crystal, space group, system, observed, method, remark, theoretical minimum vertical band gap [eV]
BaBiFS2(100), P4/nmm, 6.3 Å slab, -, HSE, -, 0.912
silicon monotelluride, C2, "2D form, 3-layer stack", -, HSE06+D3, -, 1.134
cesium dibromoiodate(I), R-3m, "(11-20) face, 6.4 Å slab", -, HSE, -, 3.340
HgZnTe2, Pna21, "(100) surface, 11.5 Å film", -, HSE, -, 1.640
BeGeSb2(110), I-42d, 10.3 Å slab, -, HISS, -, 1.000
zirconium lead oxide ZrPbO4, I4_1md, "(110) face, 9.8 Å slab", -, HSE, -, 2.690
cesium magnesium indium arsenide CsMgInAs2, C2/m, "(010) face, 4.4 Å slab", -, N12-SX, -, 1.954
zirconium(IV) selenide, R-3m, "2D form, 4-layer stack", bulk ZrSe2 (P-3m1): smallest direct gap = 1.61 eV, N12-SX, -, 1.965
lithium platinum bromide Li2PtBr6, P-31m, "2D form, 2-layer stack", -, mBEEF, -, 2.377
Cs2Ga2As2O, -, "(110) film, about 8 Å thick (on the ordered crystal's own axes), with Tl for the outermost Cs", -, HSE, -, 2.095
As4GaIn4Sb(100), I-4m2, 8.6 Å slab, -, sX-LDA, -, 0.896
PRhSe(001), P2_13, 11.6 Å slab, -, HSE12, -, 0.982
francium lutetium selenide FrLuSe2, R-3m, "(11-20) face, 4.1 Å slab", -, HSE12s, -, 3.297
sphalerite zinc telluride, -, -, "band gap = 2.28 eV (cubic, 300 K, direct)", GGA-PBEsol, -, 1.266
beta-zinc molybdenum oxide(001), -, 7.3 Å slab, "bulk ZnMoO4 (wolframite, P2/c): band gap = 3.22 eV", TASK, -, 3.232
aluminum zirconium tantalum oxide AlZrTaO6, P4_2nm, -, -, LDA, -, 2.578
Bi2S2Te, R3m, -, -, GW (G0W0 from r2SCAN), -, 1.232
GeHgTe4Tl2(100), I-42m, 8.3 Å slab, -, HISS, -, 1.779
Ga5N2PAs2, R3m, "(11-20) surface, 3.6 Å film", -, HSEsol, -, 2.836
Br4I2K2Ti, C2/m, -, -, GGA-PBEsol, -, 1.244
AgOSeY(11-20), R-3m, 3.9 Å slab, -, r²SCAN, -, 1.729
Ag2GeHgSe2Te2(110), Fmm2, 12.3 Å slab, -, r2SCAN+rVV10, "doubtful: the cells may differ in a second way, such as a distortion that only some of them made, so their differences needn't come from the stated change", 0.906
cesium strontium lead selenide Cs2SrPb2Se4, C2/m, "(010) face, 8.6 Å slab", -, GGA-PBEsol, -, 1.845
potassium hexafluoroarsenate(V), C2/m, "(001) face, 8.4 Å slab", -, GGA-PBEsol, -, 5.709